First-principles data

[rev-vdW-DF2] Ir3Mg2Sb (P-3m1), (10-10) slab, slab thickness = 15.3 Å: work function Φ = 4.51 eV
[SevenNet-l3i5 (machine-learned potential)] PtTe5 (P2/m), (100) slab, slab thickness = 20.4 Å: γ_surf = 0.08 J m-2
[PET-MAD-S 1.6+D3(BJ) (machine-learned potential)] 3R-tungsten disulphide, nanosheet, 3-layer slab: energy of cleavage = 0.55 J m-2
[r2SCAN meta-GGA] Sc2SbSe (Pnma), (001) surface, 13.4 Å film: avg. NN distance rNN = 2.656 Å, distance between the top and bottom atomic planes of the slab = 12.45 Å, shortest interatomic distance d_min = 2.465 Å
[DFT-LDA] In6Y (P4/nbm): density of states within about 0.4 eV of the Fermi energy = 0.295 states/eV per atom
[HSE06 hybrid DFT] K5HBr4 (I4/mmm), Cs incorporated on the K sublattice (next to 6 Br), sublattice concentration 1/15: calculated largest energy gap near the Fermi level = 4.096 eV, calculated energy separation between the highest filled and lowest empty states = 4.096 eV
[DFT (PBEsol)] fergusonite lanthanum niobate, Pb incorporated on the Nb sublattice, sublattice concentration 1/4 (remark: doubtful: the moment doesn't fit the electron count, so bands are partly filled on this k-mesh): calculated largest energy gap near the Fermi level = 2.446 eV, calculated energy separation between the highest filled and lowest empty states = 0.000 eV; vs experiment: LaNbO4 (C2/c): optical gap 4.35 eV (from a fit that allows for excitons, at an unstated temperature, by diffuse reflectance, on a powder)
[SevenNet-l3i5 (machine-learned potential)] Cs3KS2 (P-4m2), Rb substituting for Cs (site 2 of 3), 1 in 12: substitutional energy = 0.00 eV
[r2SCAN meta-GGA] cubic titanium(IV) sulfide (Fd-3m), Ge incorporated on the Ti sublattice, sublattice concentration 1/16: substitutional energy = 4.23 eV
[DFT (PBEsol)] Pd6MoMg (P4/mmm), Cu incorporated on the Pd sublattice (next to 4 Mo and 8 Pd), sublattice concentration 1/24: substitutional energy = 0.35 eV
[r2SCAN+SOC] alpha-Ta2C (P-3m1), Cd substituting for Ta, 1 in 18 (remark: doubtful: it includes the strain energy of another functional's geometry): substitutional energy = 3.81 eV
[r2SCAN+rVV10] IrCrTi2 (P4/mmm), neutral antisite Ti on the Ir sublattice, 32-atom supercell, referenced to the pure elements (remark: doubtful: it includes the strain energy of another functional's geometry): ΔEf = 2.65 eV
[HISS] Al2In3P2As3 (Imm2), (100) slab, slab thickness = 6.2 Å: calculated band gap Eg = 1.17 eV
[DFT (PBEsol)] eulytine (bismuth orthosilicate), Cu incorporated on the Bi sublattice, sublattice concentration 1/8: calculated largest energy gap near the Fermi level = 3.744 eV, calculated energy separation between the highest filled and lowest empty states = 0.103 eV; vs experiment: undoped Bi4Si3O12 (I-43d): optical gap 4.35 eV (single crystal, transmission cut-off wavelength)
[DFT (PBEsol)] Ba3ScNb2O9 (P-3m1), La substituting for Ba (site 2 of 2), 1 in 6: lattice constant a = 5.774 Å, lattice parameter c = 7.040 Å, mean dopant–neighbour distance over the 12 closest atoms = 2.850 Å, relative change in volume per atom = -0.717 %
[r2SCAN meta-GGA] Sc5HfN4 (C2/m): atomic volume = 14.0 Å³ per atom
[HSE03] CuNi4Sc (F-43m): density of states within about 0.4 eV of the Fermi energy = 0.594 states/eV per atom
[DFT-LDA] ScTa2Ru (Immm), (010) surface, 9.0 Å film: work function Φ = 4.10 eV
[SOGGA] Cd5Se3Te2 (R3m), (010) slab, slab thickness = 6.6 Å: calculated band gap Eg = 1.42 eV; vs experiment: CdSe0.6Te0.4 (hexagonal, P63mc): band gap 1.55 eV (film, optical absorption)
[DFT (PBEsol)] AuCo4Nb (F-43m), neutral antisite Nb on the Au sublattice, calculated in a cell of 24 atoms: density of states within about 0.4 eV of the Fermi energy = 1.382 states/eV per atom, spin polarization around the Fermi energy = -34.38 %, total magnetic moment per cell = 8.011 μB, largest atomic spin magnetic moment = 0.619 μB
[r2SCAN meta-GGA] VIr3 (Pm-3m), Li substituting for V, 1 in 8: substitutional energy = 1.49 eV
[r2SCAN meta-GGA] Sn2Zn3Pt2 (P63/mmc), neutral antisite Pt on the Zn sublattice (9-fold site), 42-atom supercell, referenced to the pure elements: ΔEf = 0.36 eV
[SG4] In4La3Mg2 (C2/m), (010) slab, slab thickness = 7.4 Å: density of states within about 0.2 eV of the Fermi energy = 1.029 states/eV per atom
[HSE06 hybrid DFT] AlSc4YN6 (Pmm2): calculated largest energy gap near the Fermi level = 1.179 eV, calculated energy separation between the highest filled and lowest empty states = 1.179 eV
[SOGGA] Ba2Ru7O18 (P-1), Mn substituting for Ru (site 3 of 4), 1 in 7 (remark: doubtful: it includes the strain energy of another functional's geometry): substitutional energy = -1.30 eV
[OFR2] cubic antiperovskite Ca3GeO (Pm-3m), P substituting for O, 1 in 8 (remark: doubtful: it includes the strain energy of another functional's geometry): substitutional energy = 6.06 eV
[DFT-LDA] TeSe2 (C2), nanosheet, 5-layer slab: reciprocal of the direction-averaged inverse hole effective mass = 0.432 m_0
[DFT-LDA] SnCdAg2S3Se (Cm): atomic volume = 23.9 Å³ per atom
[r2SCAN meta-GGA] potassium fluorogermanate (Fm-3m), (110) slab, slab thickness = 5.8 Å: calculated band gap Eg = 7.48 eV
[r2SCAN+D3(BJ)-ATM] dihafnium silicide (I4/mcm): density of states within about 0.4 eV of the Fermi energy = 0.390 states/eV per atom
[DFT (PBEsol)] Al4NPAs2 (I-42m) (remark: doubtful): reciprocal of the direction-averaged inverse hole effective mass = 0.355 m_0
[HSE06 hybrid DFT] SrCu2O3 (Cmmm), Br substituting for O (6-fold site), 1 in 18: substitutional energy = 2.88 eV